Simulation summary

formula; symmetry; case; theory; remark; result; expt.
TaVP2O10; #8; -; PET-OMat-S (machine-learned potential); -; bulk modulus B0 58 GPa; -
copper hafnium phosphide Cu2HfP2; #164; -; PBEsol; -; cell volume per atom 15.0 Å³/atom; -
Ta4GeC3; #215; neutral germanium monovacancy (V_Ge), 64-site supercell; LDA; -; density of electronic states g(E) within roughly 0.4 eV on either side of the Fermi level 0.451 states/eV per atom; -
PbSi2Ge3; Pmn21; -; PBE; -; cell volume per atom 25.2 Å³/atom; -
RbLuOS (11-20) surface; #160; 3.7 Å slab; HSE06@PBE; -; ionisation energy 5.61 eV; -
tantalum lead selenide TaPbSe2; #187; (11-20) facet, 7.0 Å slab; LDA; -; WF 4.59 eV; -
tantalum molybdenum selenide TaMoSe4; #187; substitutional tungsten impurity at the molybdenum site (W_Mo), 1 in every 4 substituted; optB88-vdW; -; density of electronic states g(E) within roughly 0.4 eV on either side of the Fermi level 0.369 states/eV per atom; -
3R-WS2; R3m; -; LDA; -; cell volume per atom 16.9 Å³/atom; volume = 17.74 Å³/atom (diffraction)
Ti3CN2; #164; neutral boron at an interstitial site (B_i), 24-site supercell; PBE; -; density of electronic states g(E) within roughly 0.4 eV on either side of the Fermi level 0.338 states/eV per atom; -
normal spinel magnesium indate; -; neutral magnesium monovacancy (V_Mg), 28-site supercell; AM05; -; "calculated width of the largest electronic gap close to EF 1.952 eV; calculated energy separation between the highest filled and lowest empty states 0.000 eV"; -
Pb4CdSTe4; R3m; (11-20) surface, 4.4 Å film; LDA; doubtful: it includes the strain energy of another functional's geometry; surface formation energy 0.28 J/m²; -
ordered Ta2Se0.5S0.5; #99; -; PBEsol; -; formation enthalpy -0.56 eV atom⁻¹; -
WZ aluminium arsenide (10-10) surface; -; 10.4 Å slab; r²SCAN+D4; -; ionisation energy 5.63 eV; AlAs (F-43m): ionisation energy = 6 eV
nickel monogermanide; -; (001)-cut slab, approximately 9 Å thick, with Al on the outermost Ge sites; optB86b-vdW; doubtful; density of electronic states g(E) within roughly 0.2 eV on either side of the Fermi level 0.419 states/eV per atom; -
scandium aluminum antimonide ScAlSb2; #160; (11-20) facet, 4.5 Å slab; SCAN; doubtful: the cells may differ in a second way, such as a distortion that only some of them made, so their differences needn't come from the stated change; calculated band gap Eg 1.16 eV; -
alpha-aluminium hydride (11-20) surface; -; 11.2 Å slab; HSE06@PBE; -; electron affinity χ 4.51 eV; -